DFT results

Compound	Symmetry	Case	Method	Volume [Å³ per atom]	expt.
TaPd2Zn	P4/mmm	-	HSE06	15.1	-
CsZnP	P6₃/mmc	-	PBEsol	27.3	-
TiRu₃Al₂	Cmmm	-	HSEsol	13.2	-
LaPdGa6	P4/mmm	-	r²SCAN	19.0	-
Au₂SbSe	Cm	-	HSEsol	21.1	-
zinc indium selenide (ZnIn₂Se₄)	P4̄2m	+1% biaxial strain in the (001) plane	HSE06	27.9	unstrained ZnIn2Se4 (I-4): volume 26.60 Å³/atom (diffraction)
In₂Al₃As₃P₂	R3m	at 1.5 GPa	PBEsol	23.3	-
In₃Ga₃As₄Sb₂	P3m1	-	r²SCAN+D3(BJ)-ATM+SOC	27.4	-